{"compound": "NbIr", "space_group": "Pmma", "system": "Ta substitutional on Nb (Ta(Nb)) (site 1 of 2), 1 out of 12", "method": "r2SCAN meta-GGA", "energy of substitution [eV]": -0.12}
{"compound": "ordered Mg0.75Zn0.25Au (110) surface", "space_group": "P4/mmm", "system": "slab thickness = 9.2 Å", "method": "DFT (PBEsol)", "vacuum work function [eV]": 4.27}
{"compound": "Ga7Te10", "space_group": "R32", "experiment": "formation enthalpy -958 kJ/mol (relying on a tabulated enthalpy of Ga₂Te₃, at 298 K, by the electromotive force method)", "method": "r2SCAN meta-GGA", "formation energy from the elements [eV atom⁻¹]": -0.41}
{"compound": "Sc3AgIn2", "space_group": "P-3m1", "system": "(10-10) surface, 8.5 Å film", "method": "PET-OMat-S (machine-learned potential)", "surface energy γ [J/m^2]": 1.05}
{"compound": "Li3CuCl4", "space_group": "R3m", "method": "PBEsol+U", "direction-averaged hole mass mh (harmonic mean) [m₀]": 1.542}
{"compound": "Pd25Ge9", "space_group": "P-3", "system": "Au substitutional on Pd (Au(Pd)) (next to 3 Ge and 9 Pd), 1 out of 25", "method": "vdW-DF-cx", "N(E) within ~0.4 eV of EF [states/eV per atom]": 0.426}
{"compound": "Ta15W", "space_group": "Pm-3m", "system": "Zr substitutional on Ta (Zr(Ta)) (site 1 of 4), 1 out of 30", "method": "OFR2", "N(E) within ~0.4 eV of EF [states/eV per atom]": 1.283}
{"compound": "Ba2AgZn3", "space_group": "Fmmm", "system": "neutral vacancy on the Ba sublattice (V(Ba)) (next to 2 Ag and 10 Zn), supercell size: 24 atoms, reference: pure elements", "method": "r2SCAN meta-GGA", "remark": "doubtful: it includes the strain energy of another functional's geometry", "formation enthalpy [eV]": 2.31}
{"compound": "PtPd8", "space_group": "I4/mmm", "method": "PET-OMAD-S (machine-learned potential)", "bulk elastic modulus [GPa]": 213}
{"compound": "IrO2", "space_group": "P42/mnm", "system": "Co substituting for Ir, 6.25% Co", "method": "r2SCAN meta-GGA", "N(E) within ~0.4 eV of EF [states/eV per atom]": 0.461}
{"compound": "Cu3Nb2O8", "space_group": "P-1", "system": "Ba substitutional on Nb (Ba(Nb)), 1 out of 4", "method": "PBEsol+U", "remark": "not the ground state; doubtful", "total spin moment per cell [Bohr magnetons]": 1, "maximum atom-resolved spin moment [Bohr magnetons]": 0.674}
{"compound": "Ni3Ag3Sn2 (11-20) surface", "space_group": "R-3m", "system": "slab thickness = 10.9 Å", "method": "r2SCAN meta-GGA", "average nearest-neighbour interatomic distance [angstrom]": 2.589, "film thickness (nucleus to nucleus) [angstrom]": 9.024, "smallest interatomic separation [angstrom]": 2.469}
{"compound": "Heusler HfNi2Sn", "system": "Ti substitutional on Hf (Ti(Hf)), 1 out of 8", "method": "r²SCAN+SOC", "energy of substitution [eV]": 0.23}
{"compound": "InGa3N2As2", "space_group": "P3m1", "system": "(11-20) surface, 9.1 Å film", "method": "HSE03", "calculated minimum direct band gap [eV]": 0.445}
{"compound": "ordered Sn0.4Ge0.6", "space_group": "Cm", "system": "As substitutional on Sn (As(Sn)) (site 1 of 4), 1 out of 12", "method": "r²SCAN+SOC", "N(E) within ~0.4 eV of EF [states/eV per atom]": 0.155}
{"compound": "Pt5Ag", "space_group": "P4/mmm", "method": "DFT (PBEsol)", "calculated bandgap [eV]": 0.00}
{"compound": "Ca3Au2Zn9", "space_group": "C2/m", "system": "neutral Au-on-Ca antisite (next to 2 Au and 14 Zn), 28-atom cell", "method": "r2SCAN meta-GGA", "N(E) within ~0.4 eV of EF [states/eV per atom]": 0.354}
{"compound": "MoMnAs", "system": "(110)-oriented slab, ca. 8 Å thick, in the ordered crystal's own setting", "method": "DFT (PBEsol)", "lattice constant a [angstrom]": 3.946, "unit-cell parameter b [angstrom]": 5.580, "average nearest-neighbour interatomic distance [angstrom]": 2.351, "separation of the outermost nuclei along the surface normal [angstrom]": 5.994}
{"compound": "Hf2Ti2Cr3N7", "space_group": "R3m", "system": "As substitutional on N (As(N)) (site 6 of 7), 14.3% As doping", "method": "r2SCAN meta-GGA", "remark": "doubtful", "N(E) within ~0.4 eV of EF [states/eV per atom]": 0.326, "near-EF spin polarization [%]": -30.95, "total spin moment per cell [Bohr magnetons]": 6.076, "maximum atom-resolved spin moment [Bohr magnetons]": 2.574}
{"compound": "SnGeC3Si7", "space_group": "Cm", "method": "r2SCAN meta-GGA", "remark": "doubtful: it includes the strain energy of another functional's geometry", "formation energy from the elements [eV atom⁻¹]": 0.31}
{"compound": "YInSe2", "space_group": "R3m", "method": "DFT (PBEsol)", "remark": "doubtful: the gap is so narrow that the bands may be inverted", "direction-averaged hole mass mh (harmonic mean) [m₀]": 0.211}
{"compound": "Ti5In4Al", "space_group": "P4/mmm", "system": "(101) surface, 8.7 Å film", "method": "r2SCAN meta-GGA", "N(E) within ~0.2 eV of EF [states/eV per atom]": 0.854}
{"compound": "MgCd4ZnTe6", "space_group": "P3m1", "system": "Ag substitutional on Cd (Ag(Cd)) (site 3 of 4), 1 out of 12", "method": "DFT (PBEsol)", "remark": "doubtful", "total spin moment per cell [Bohr magnetons]": 0.283, "maximum atom-resolved spin moment [Bohr magnetons]": 0.033}
{"compound": "Sr2YCu3O6 (101) surface", "space_group": "P4/mmm", "system": "slab thickness = 7.1 Å", "method": "r2SCAN meta-GGA", "vacuum work function [eV]": 3.37}
{"compound": "CsCdZn3As3", "space_group": "Pmm2", "system": "neutral Zn interstitial, 32-atom cell", "method": "r2SCAN meta-GGA", "calculated E_LUMO − E_HOMO [eV]": 0.000}
{"compound": "W2TiMoSe8", "space_group": "Pmm2", "method": "vdW-DF-cx", "N(E) within ~0.4 eV of EF [states/eV per atom]": 0.337}
{"compound": "B2 CoFe", "space_group": "Pm-3m", "system": "Ru substitutional on Co (Ru(Co)), 1 out of 16", "method": "r2SCAN meta-GGA", "remark": "doubtful: it includes the strain energy of another functional's geometry", "energy of substitution [eV]": 0.70}
{"compound": "MgYPt2 (110) surface", "space_group": "Fm-3m", "system": "slab thickness = 4.7 Å", "method": "mBEEF", "calculated bandgap [eV]": 0.00}
{"compound": "ThNCl", "space_group": "P4/nmm", "system": "(101) surface, 10.5 Å film", "method": "r2SCAN meta-GGA", "remark": "doubtful: the cell's symmetry or starting geometry may have kept it from a lower structure", "surface energy γ [J/m^2]": 1.11}
{"compound": "Ti2Ru4PtAl3", "space_group": "R3m", "method": "PET-OMat-S (machine-learned potential)", "lowest zone-center optical phonon frequency (negative if imaginary) [cm^-1]": 109.5}
{"compound": "TiSi4C5", "space_group": "I-4", "system": "neutral Si on the C site (Si(C)) (next to 3 Si and 1 Ti), cell size N_atoms = 40", "method": "HSE06 hybrid DFT", "calculated largest gap near EF [eV]": 1.766, "calculated E_LUMO − E_HOMO [eV]": 1.766}
{"compound": "SrIrNiSb2", "system": "(100)-oriented slab, thickness ≈ 11 Å, indices referred to the ordered cell, Co substituted for the outermost Ir", "method": "r2SCAN meta-GGA", "remark": "doubtful", "vacuum work function [eV]": 3.88}